Calculated properties

crystal & space group & case & method & remark & result & experiment \\
\hline
Ag3Cu & Pm-3m & - & vdW-DF3-opt1 & - & lowest optical phonon at the zone centre (negative if imaginary) 112.9 cm⁻¹ & - \\
tetragonal scheelite bismuth orthovanadate & - & - & r2SCAN meta-GGA & - & volume 12.7 Å³ per atom & BiVO4 (Pbcn): volume = 13.46 Å³/atom (diffraction) \\
Cd3ZnO4 & P-43m & -0.5% biaxial strain in the (110) plane & WC & - & lowest optical phonon at the zone centre (negative if imaginary) 64.29 cm⁻¹ & - \\
BaHfBi$_2$ & R$\bar{3}$m, No. 166 & - & HSE06 hybrid DFT & - & volume 34.0 Å³ per atom & - \\
FeGa & Pm$\bar{3}$m, No. 221 & - & HSE06 hybrid DFT & - & volume 13.9 Å³ per atom & FeGa (R-3m): volume = 13.33 Å³/atom (diffraction) \\
CuMg$_3$Zn$_2$ & Amm2, No. 38 & - & HSE06 hybrid DFT & - & volume 18.2 Å³ per atom & - \\
CsCoO$_2$ & P4/nmm, No. 129 & - & HSE06 hybrid DFT & not the ground state & formation energy -1.36 eV per atom & - \\
BaRhSbO$_6$ & P312, No. 149 & - & optPBE-vdW & without LO-TO splitting & highest zone-center phonon 615 cm⁻¹ & - \\
Cs$_2$OsO$_2$Cl$_4$ & C2/m, No. 12 & - & DFT (PBEsol) & - & formation energy -1.37 eV per atom & - \\
MoMn$_2$Al & Fm$\bar{3}$m, No. 225 & -4.5% (001) biaxial strain & MACE-MPA-0 (machine-learned potential) & - & lowest optical phonon at the zone centre (negative if imaginary) 186.8 cm⁻¹ & - \\
PdAuAgIn & Pmmm, No. 47 & - & BLYP & doubtful: it relaxed to a cell whose proportions differ from the given one's by over 8% & formation energy -0.19 eV per atom & - \\
PbGeSi$_4$ & Imm2, No. 44 & - & DFT (PBEsol) & - & volume 23.2 Å³ per atom & - \\